DFT results

formula  symmetry  case  lab value  method  result
Mg2CdSTe2  C222  -  -  r²SCAN  lattice constant a 4.437 Å; lattice constant b 7.207 Å; lattice constant c 10.15 Å; density 4.585 g/cm³; mean distance to the nearest neighbour 2.698 Å
MnGa4  Im-3m  at 8 GPa  MnGa4 (cubic PtHg4 type, Im-3m) at ambient pressure: a = 5.596 Å (300 K, powder X-ray diffraction)  r²SCAN  lattice constant a 5.434 Å; density 6.910 g/cm³; mean distance to the nearest neighbour 2.353 Å; shortest distance from Ga to its first shell of neighbours 2.353 Å; longest distance from Ga to its first shell of neighbours 2.353 Å; change in volume -7.239 %
PbCs2Cl3I  I4mm  -  -  r²SCAN  lattice constant a 5.679 Å; lattice constant c 18.41 Å; density 3.951 g/cm³; mean distance to the nearest neighbour 3.117 Å
SiS2 (silicon disulfide)  Pna2_1  -  SiS2 (Ibam): density 2020 kg/m³ (298 K)  r²SCAN  lattice constant a 5.885 Å; lattice constant b 7.793 Å; lattice constant c 5.797 Å; density 2.304 g/cm³; mean distance to the nearest neighbour 2.129 Å
MgBa2F6  P-3m1  -  -  r²SCAN  lattice constant a 5.747 Å; lattice constant c 4.491 Å; density 5.338 g/cm³; mean distance to the nearest neighbour 2.156 Å
K3In2Br5  I4/mmm  -  -  r²SCAN  lattice constant a 4.676 Å; lattice constant c 33.08 Å; density 3.427 g/cm³; mean distance to the nearest neighbour 3.300 Å
CuAgLa2  Fm-3m  -  -  r²SCAN  lattice constant a 7.478 Å; density 7.135 g/cm³; mean distance to the nearest neighbour 3.238 Å
ScCaB4  P6/mmm  -  -  r²SCAN  lattice constant a 3.189 Å; lattice constant c 7.549 Å; density 3.204 g/cm³; mean distance to the nearest neighbour 2.107 Å